Computed values

monoclinic GaAlB2N4 [Cm, No. 8], uniaxial [001] strain of +1.5%; WC; calculated bandgap energy: 3.8 eV
stishovite (SiO2) [P42/mnm], +1.2% shear strain between [001] and [100]; r²SCAN; calculated bandgap energy: 5.7 eV [measured: unstrained SiO2 (P42/mnm): optical gap 8.75 eV (single crystal, 290 K, optical absorption threshold)]
orthorhombic TiNb4VN6 [Pmm2, No. 25]; BLYP; calculated bandgap energy: 0.0 eV
La2RuAlO6 [R-3], -1.5% uniaxial strain along [0001], other dimensions held; GGA-PBE; calculated bandgap energy: 0.0 eV
tetragonal SnSiGe2 [I-42d, No. 122], (001) biaxial strain, ε = -2%; GGA-PBEsol; calculated bandgap energy: 0.3 eV
MgPbZr2S6 [Pmm2]; HSE06@PBE; calculated bandgap energy: 2.5 eV
orthorhombic zinc monoantimonide, at 2 GPa; GGA-PBEsol (remark: doubtful: the gap is so narrow that the bands may be crossed or inverted); calculated bandgap energy: 0.1 eV [measured: ZnSb (orthorhombic Pbca) at ambient pressure: band gap 0.53 eV]
orthorhombic CsInOS [Pmm2, No. 25]; HSE06@PBE; calculated bandgap energy: 1.2 eV
hexagonal In2GaAlO6 [P-6m2, No. 187]; TPSS; calculated bandgap energy: 1.8 eV
rhombohedral ScSbSe2Te [R3m, No. 160], ε = +2.25% along [1-100], all other strain components zero; HSEsol; calculated bandgap energy: 0.8 eV
A15 Nb3Pt [Pm-3n, No. 223]; WC; calculated bandgap energy: 0.0 eV [measured: band gap 0 eV (A15, a metal, no gap)]
M'-type yttrium orthotantalate; HSE06@PBE; calculated bandgap energy: 5.9 eV [measured: band gap 5.1 eV (powder, absorption edge and luminescence excitation)]
Sc2InAlO6 [R3], at 6 GPa; HSE03; calculated bandgap energy: 5.5 eV
As4Se3S3, isolated sheet; PBE0@PBE; calculated bandgap energy: 3.1 eV
tetragonal TaNbCo6 [P4/mmm, No. 123], [110], [001] shear strain component = +1.5%; GGA-PBE; calculated bandgap energy: 0.0 eV
BiAlO3 [R-3c]; GGA-PBE; calculated bandgap energy: 2.6 eV